According to MS1, Hf3In in P63/mmc has a volume per atom of 21.2 Å^3/atom.
According to MACE-MPA-0 (machine-learned potential), SbBi$_{3}$ in Im$\bar{3}$m has a volume per atom of 33.8 Å^3/atom.
At the SevenNet-0 (machine-learned potential) level, ordered Zr$_{0.5}$Ti$_{0.5}$Pd in P4/mmm (biaxially strained by -0.5% in the (001) plane) shows a volume per atom of 17.6 Å^3/atom.
At the MACE-MPA-0 (machine-learned potential) level, intermetallic Fe$_{3}$Ni$_{2}$ in P4/mmm shows a volume per atom of 11.5 Å^3/atom.
When SnTe (Fm-3m) is measured, the volume is 31.45 Å³/atom (diffraction). According to LDA, rock-salt SnTe has a volume per atom of 30.9 Å^3/atom.
At the MACE-MPA-0 (machine-learned potential) level, Ti6PtAl2 in P-62m shows a volume per atom of 16.9 Å^3/atom.
According to HSE06, strontium manganese silver phosphide (SrMnAgP) in P4/nmm (remark: doubtful) has a volume per atom of 23.3 Å^3/atom.
At the r2SCAN level, lithium silver lutetium telluride (Li$_{3}$AgLu$_{4}$Te$_{8}$) in P$\bar{3}$m1 shows a volume per atom of 27.8 Å^3/atom.